When ZnMgO2 in P-4m2, no. 115 (biaxial ε∥ = +2%, (001) plane) is calculated with HSE06@PBE, the computed min. direct gap is 3.562 eV. Experiment gives ZnMgO2 (alloy, P63mc) a band gap of 4.5 eV (film).

We ran r²SCAN on ferrite (Fe) and found that its electronic DOS in a window of about ±0.2 eV centered on the Fermi energy is 0.750 states/eV per atom, its average Fermi velocity is 4.435 10⁵ m/s, its spin polarization around the Fermi energy is -67.43 %, its Hill shear modulus is 66.97 GPa, its Young's modulus (Voigt–Reuss–Hill average) is 179.1 GPa and its C11 is 232.7 GPa. When it is measured, the shear modulus is 82 GPa (α bcc), the Young's modulus is 207 GPa (annealed) and the C11 is 226 GPa (α, 298 K).

We ran PBE on zinc-blende ZnTe (+1.5% uniaxial deformation along [110]) (remark: doubtful) and found that its static dielectric constant κ is 12.3. Experiment gives unstrained ZnTe (zincblende, F-43m) a static permittivity of 10.1 (single crystal).

We ran GFN1-xTB (tight binding) on AlB3N4 in Pm, no. 6 ([100], [010] shear strain component = +1.8%) and found that its CBM effective mass is 0.59 m_0.

When FeCuLi4O4 in P2/m, no. 10 is calculated with PBE, the mean Fe-site bond distance (CN = 4) is 1.915 Å.

When TiO2 in P42/mnm, no. 136 (fixed ZrO2 cell) is calculated with LAK, the computed min. direct gap is 1.944 eV. In experiments on unstrained TiO2 (anatase, I41/amd), the smallest direct gap is 3.5 eV.

We ran r2SCAN+D3(BJ)-ATM on a sheet of TiSTe (remark: doubtful) and found that its electronic DOS in a window of about ±0.2 eV centered on the Fermi energy is 0.300 states/eV per atom.

We ran SevenNet-0 (machine-learned potential) on Mg3P2 in Pn-3m, no. 224 (biaxial ε∥ = -0.75%, (111) plane) and found that its lowest zone-center optical phonon frequency (negative if imaginary) is 64.66 1/cm.

When WNbTe4 in P-6m2, no. 187 is calculated with LAK (remark: doubtful: it includes the strain energy of another functional's geometry), the enthalpy of formation is -0.19 eV/atom.

We ran WC on Ta2VCN2 in Pm (remark: doubtful: it includes the strain energy of another functional's geometry) and found that its enthalpy of formation is -1.04 eV/atom.

When InGa3Al2N6 in Pm is calculated with SevenNet-l3i5 (machine-learned potential), the lowest zone-center optical phonon frequency (negative if imaginary) is 99.37 1/cm.

When GaB3As2Sb2 in P3m1, no. 156 (-1.6% uniaxial deformation along [0001]) is calculated with PBEsol, the atomic volume is 17.7 Å^3/atom.

When AlB2N2P in Cm, no. 8 (biaxial ε∥ = -0.5%, (001) plane) is calculated with PBE+D3(BJ), the strain-induced change in total energy is 0.452 meV atom⁻¹ and the half-trace of the in-plane stress tensor (compression negative) is -1.127 GPa.

When MnCo2Fe2 in I4mm, no. 107 is calculated with LDA, the enthalpy of formation is -0.05 eV/atom.

We ran PBE on Pb2ZrTiO6 in I4mm (+0.8% uniaxial strain along [001]) and found that its strain-induced change in total energy is 0.032 meV atom⁻¹ and its σ (uniaxial, tension positive) is 0.101 GPa.

We ran PBE on Zn2SeTe in Amm2, no. 38 and found that its computed Eg is 0.00 eV. Experimentally, ZnSe0.5Te0.5 (alloy, F-43m) has a band gap of 2.12 eV.